compound, space group, system, functional, remark, formation energy [eV/atom], experimental value
Cs₂SrZn₂Se₄, C2/m, -, PET-OMAD-S (machine-learned potential), -, -1.2, -
CsKZn₂As₂, P3̄m1, -, r2SCAN+D4+SOC, doubtful: it includes the strain energy of another functional's geometry, -0.6, -
Cu₂Ga₆As₃PTe₄, Fmm2, -, PET-MAD-S 1.6+D3(BJ) (machine-learned potential), -, -0.4, -
marcasite-type NiSe2, Pnnm, -, PET-OMat-S (machine-learned potential), -, -0.2, "NiSe2 (Pa-3): formation enthalpy = -108.9 kJ/mol (298 K, quoted from Gmelin's Handbook of Inorganic Chemistry)"
V2O5, P21/c, "sheet, 1 layer", r2SCAN+rVV10, doubtful: it includes the strain energy of another functional's geometry, -2.3, -
CaIrAl₆, P4/mmm, -, SevenNet-0 (machine-learned potential), -, -0.4, -
MgZnSi₂Sb₂As₂, C2, -, DFT (PBEsol), -, -0.1, -
Rb2TeBr6, I4/m, -, DFT (PBEsol), -, -1.2, -
LaPS, Pnma, -, r2SCAN+D3(BJ)-ATM, -, -2.0, -
Ba3Ta2TiO9, P-3m1, -, r2SCAN meta-GGA, -, -3.3, -
PbCdSn₂S₄, Pm, "two-dimensional crystal, 1 layer thick", rVV10, -, -0.5, -
HfPd₂Au, P4/mmm, -, HSE06 hybrid DFT, doubtful: it includes the strain energy of another functional's geometry, -0.8, -
La2Co5IrRh4, C2/m, -, DFT (PBEsol), -, -0.1, -
Ag₅AuSn₂, Amm2, -, r2SCAN+SOC, doubtful: it includes the strain energy of another functional's geometry, 0.1, -
Sc₂SbTe, P4/mmm, -, r2SCAN+SOC, doubtful: it includes the strain energy of another functional's geometry, -1.2, -
CaNiAgGe, P4/nmm, -, optB86b-vdW, doubtful: it includes the strain energy of another functional's geometry, -0.4, -
Sn₂TiO₄, P4₂/mbc, -, DFT (PBEsol), -, -2.1, -
MgGa₂, I4/mmm, -, GAM, -, -0.2, MgGa2 (phase not stated): formation enthalpy = -34.2 kJ/mol (referred to solid Mg and solid Ga)
BaMg5Al2, Immm, -, rev-vdW-DF2, doubtful: it includes the strain energy of another functional's geometry, -0.1, -
Zr₃Se, I4̄, -, DFT (PBEsol), -, -0.8, -
Sc₂Pd₃Al, P3̄m1, -, PET-OMat-S (machine-learned potential), -, -0.9, -
Y₃Rh₂In, P4/mmm, -, vdW-DF2, doubtful: it includes the strain energy of another functional's geometry, -0.8, -
CsRbO₂Cl, Cm, -, DFT-LDA, doubtful: it includes the strain energy of another functional's geometry, -1.4, -
Pb3Sn2S5, C2/m, -, r2SCAN+rVV10, doubtful: it includes the strain energy of another functional's geometry, -0.6, -